Simulation summary

[PET-MAD-S 1.6 (machine-learned potential)] YScAlN3 [C2/c]: B_0 = 181 GPa
[DFT (PBE)] CaAl2Si2-type BaCd2As2 [P-3m1]: B_0 = 45 GPa
[PET-OMAD-S (machine-learned potential)] MgPbAs2 [P3m1]: B_0 = 39 GPa
[MACE-MPA-0 (machine-learned potential)] Mo₂NbP₄Ta [Amm2]: B_0 = 220 GPa
[DFT-LDA] α-germanium: B_0 = 73 GPa; vs measured: bulk modulus 75 GPa (diamond, 300 K)
[DFT (PBE)] InAl2Sb3 [P3m1]: B_0 = 45 GPa
[DFT (PBEsol)] Ga6P2AsSb3 [Pmm2], on the lattice of In6P2AsSb3: B_0 = 19 GPa
[DFT (PBE)] AuCoSn₈ [C222]: B_0 = 54 GPa
[DFT (PBEsol)] layered hexagonal scandium nitride: B_0 = 170 GPa; vs measured: ScN (Fm-3m): bulk modulus 221 GPa (powder, synchrotron XRD in a diamond anvil cell to 53.9 GPa)
[DFT (PBE)] Al₂InN₄Y [P4̄2m]: B_0 = 146 GPa
[PBE+D3] antifluorite magnesium germanide [Fm3̄m]: B_0 = 53 GPa; vs measured: bulk modulus 54.6 GPa (Voigt average from measured stiffnesses)
[DFT (r2SCAN)] La₂NP [P4/mmm]: B_0 = 92 GPa